C4H12Br4Se2Te (P21/c): calculated and measured properties

### Volume
| source | value | notes |
|---|---|---|
| r2SCAN+rVV10 | 15.38 Å³/atom | calculated |
| experiment | 15.49 Å³/atom | 100 K, diffraction |